| formula | symmetry | case | functional | remark | result | experiment |
|---|---|---|---|---|---|---|
| RbCrS2 | R3m | +2% biaxial strain in the (10-10) plane | DFT (r2SCAN) | without LO-TO splitting | top zone-centre optical mode 327 cm-1 | - |
| Sc2LaNi | P4mm | - | DFT (PBEsol) | without LO-TO splitting | top zone-centre optical mode 213 cm-1 | - |
| N2 Si1 | Pa3̄, no. 205 | - | DFT (r2SCAN) | - | computed min. direct gap 6.360 eV | - |
| MgScNO | P4/mmm | at 12 GPa | DFT (r2SCAN) | - | unit cell dimension a 3.057 Å; unit cell dimension c 4.290 Å; mass density 4.112 g/cm^3; mean NN distance 2.145 Å; shortest Mg–X distance (X in the first shell) 2.145 Å; longest center-to-vertex distance in the Mg coordination polyhedron 2.161 Å | - |
| Al2 Ru1 Ti1 | P6̄m2, no. 187 | - | DFT (r2SCAN) | - | DOS within ~0.2 eV of EF 0.531 states/eV per atom; Fermi velocity averaged over the Fermi surface 3.564 10⁵ m/s; G_Hill 91.15 GPa; isotropic Young's modulus in the Voigt–Reuss–Hill (VRH) scheme 227.2 GPa; c11 241.2 GPa; c12 91.42 GPa | - |
| Ag1 S4 Y1 Zr1 | Imma, no. 74 | - | DFT (r2SCAN) | - | hole effective mass (harmonic mean over directions) 0.445 m_e | - |
| B2 Fe2 Tb1 | I4/mmm, no. 139 | - | MACE-MPA-0 (machine-learned potential) | - | heat of formation -0.45 eV atom⁻¹ | - |
| La2GaAl2Ge | P-6m2 | +1% biaxial strain in the (0001) plane, other dimensions held | hybrid DFT (HSE06) | - | lowest zone-center optical phonon frequency (negative if imaginary) 36.62 cm-1 | - |
| Lu1 O6 Sr2 W1 | C2/m, no. 12 | - | optB88-vdW | - | heat of formation -3.35 eV atom⁻¹ | - |
| Cs2Ca2AsBi | P4mm | - | hybrid DFT (HSE06) | - | computed band gap 1.73 eV | - |
| stannous telluride | Pnma, no. 62 | -2% (100) biaxial strain | r2SCAN+rVV10 | - | longest center-to-vertex distance in the Te coordination polyhedron 2.975 Å; ε⊥ (normal to the (100) plane) 0.627 % | - |
| Ca1 Cu4 Y1 | F4̄3m, no. 216 | - | r2SCAN-L | - | DOS within ~0.2 eV of EF 0.574 states/eV per atom | - |
| Hf2 S4 Se2 Ti1 | Cm, no. 8 | - | N12 | doubtful | average high-frequency dielectric constant 12.90; long-wavelength index of refraction (isotropic average) 3.592 | - |
| stannous selenide | R3̄m, no. 166 | with the lattice vectors of GeSe | rVV10 | - | DOS within ~0.2 eV of EF 0.208 states/eV per atom; Fermi velocity averaged over the Fermi surface 6.338 10⁵ m/s | - |
| Ca1 Ir3 Sc2 | P4/mmm, no. 123 | - | hybrid DFT (HSE06) | - | bulk modulus 138 GPa | - |
| ordered GaTe₀.₅Se₀.₅ | P4mm, no. 99 | - | MACE-MPA-0 (machine-learned potential) | - | lowest zone-center optical phonon frequency (negative if imaginary) 48.17 cm-1 | - |
| ordered Cs₀.₅Rb₀.₅LaO₂ | P6̄m2, no. 187 | +1.5% (0001) biaxial strain | r2SCAN+D3(BJ) | - | lowest zone-center optical phonon frequency (negative if imaginary) 35.66 cm-1; average high-frequency dielectric constant 3.709; long-wavelength index of refraction (isotropic average) 1.926; optical anisotropy Δn (ne − no) -0.124 | - |
| Zr2TiPd3Zn6 | Imm2 | - | AM05 | doubtful: it includes the strain energy of another functional's geometry | TiPdZn₂–ZrPdZn₂ mixing energy (F4̄3m endmembers as reference) -0.419 meV per atom | - |
| ordered SnS₀.₂Se₀.₄Te₀.₄ | R3m, no. 160 | with the lattice vectors of Pb₅SSe₂Te₂ | hybrid DFT (HSE06) | - | computed band gap 0.55 eV | - |
| ordered NaBr₀.₂₅Cl₀.₇₅ | Amm2, no. 38 | with the lattice vectors of Ag₄BrCl₃ | DFT (PBEsol) | - | lowest zone-center optical phonon frequency (negative if imaginary) -35.32 cm-1; average high-frequency dielectric constant 2.252; long-wavelength index of refraction (isotropic average) 1.501 | - |
| ordered AlAs₀.₈Sb₀.₂ | R3m, no. 160 | - | DFT (PBEsol) | - | hole effective mass (harmonic mean over directions) 0.269 m_e; G_Hill 36.71 GPa; isotropic Young's modulus in the Voigt–Reuss–Hill (VRH) scheme 93.18 GPa; c11 122.6 GPa; c12 42.21 GPa | - |
| SrIn5 | P6/mmm | +2.25% shear strain between [11-20] and [0001] | hybrid DFT (HSE06) | - | lowest zone-center optical phonon frequency (negative if imaginary) 38.99 cm-1 | - |
| Nb2 O8 Pd3 | P1̄, no. 2 | - | SevenNet-l3i5 (machine-learned potential) | - | G_Hill 26.69 GPa; isotropic Young's modulus in the Voigt–Reuss–Hill (VRH) scheme 70.08 GPa; polycrystalline Poisson's ratio ν (Hill average) 0.313; longitudinal acoustic velocity (polycrystalline average) 4.079 km s⁻¹; polycrystalline shear wave velocity 2.129 km s⁻¹; elastic Debye temperature θD 296.2 K | - |
| ordered Cs₀.₅Rb₀.₅VN₂ | F4̄3m, no. 216 | - | mBJ | doubtful | hole effective mass (harmonic mean over directions) 0.363 m_e | - |
| Mo3 Ni2 | C2/m, no. 12 | - | hybrid DFT (HSE06) | - | volume per atom 13.3 Å³/atom | - |
| corundum-type V2O3 | R-3c | +0.8% uniaxial strain along [0001] | DFT (PBEsol) | - | magnetization M 0.44 Bohr magnetons per atom | - |
| ordered In₀.₅Ga₀.₅N | P3m1, no. 156 | uniaxial strain ε = -2% along [0001] | PET-OMAD-S (machine-learned potential) | - | volume per atom 13.3 Å³/atom | - |
| SrZn2P2 | I4/mmm | - | PET-OMat-S (machine-learned potential) | without LO-TO splitting | top zone-centre optical mode 289 cm-1 | SrZn2P2 (P-3m1): highest zone-centre phonon 313 cm⁻¹ (film, Raman) |
| Pb3 Te4 Zn1 | R3m, no. 160 | - | DFT (r2SCAN) | - | hole effective mass (harmonic mean over directions) 0.455 m_e | - |
| Cu2Te | P63/mmc | - | DFT (PBEsol) | - | volume per atom 18.8 Å³/atom | - |
| silver selenogallate | C2, no. 5 | - | DFT (LDA) | - | volume per atom 23.6 Å³/atom | AgGaSe2 (I-42d): volume 24.26 Å³/atom (diffraction) |
| Fe1 La2 O6 Ti1 | P2₁/c, no. 14 | - | SevenNet-l3i5 (machine-learned potential) | - | lowest zone-center optical phonon frequency (negative if imaginary) 74.34 cm-1 | - |